{"compound": "beta-HgS", "space_group": "F-43m", "method": "DFT (r2SCAN)", "cell volume per atom [A^3/atom]": 26, "measured": "volume = 25.05 Å³/atom (diffraction)"}
{"compound": "IrNiCuAl3", "space_group": "P4mm", "method": "WC+SOC", "calculated VBM–CBM gap [eV]": 0.0}
{"compound": "MgZnS2", "space_group": "P3m1", "system": "+2.4% biaxial strain in the (0001) plane", "method": "DD-RSH-CAM", "calculated VBM–CBM gap [eV]": 4.1}
{"compound": "InTe (indium monotelluride)", "space_group": "R3m", "method": "r2SCAN+D3(BJ)", "remark": "without LO-TO splitting", "ω_max(Γ) [cm⁻¹]": 206}
{"compound": "CdZn4Se4Te", "space_group": "R3m", "system": "+1.6% biaxial strain in the (11-20) plane, other dimensions held", "method": "SOGGA", "strain energy [meV per atom]": 4.645, "mean in-plane stress (negative in compression) [GPa]": 2.063}
{"compound": "Mg3Cu6Al2Ga", "space_group": "C2/m", "method": "DFT-PBEsol", "mean nearest-neighbour (NN) distance of gallium for a coordination number of 12 [angstrom]": 2.723, "mean nearest-neighbour (NN) distance of aluminum for a coordination number of 12 [angstrom]": 2.734}
{"compound": "TiGe", "space_group": "P-6m2", "system": "using the SnGe cell parameters", "method": "PBEsol+DMFT", "highest long-lived on-site d-electron moment in the paramagnetic (PM) phase [Bohr magnetons]": 0.542, "largest instantaneous d-shell moment m_inst [Bohr magnetons]": 1.679, "quasiparticle mass enhancement": 1.406}
{"compound": "Ba3PtO4", "space_group": "I4/mmm", "method": "RS-DDH", "calculated VBM–CBM gap [eV]": 3.3}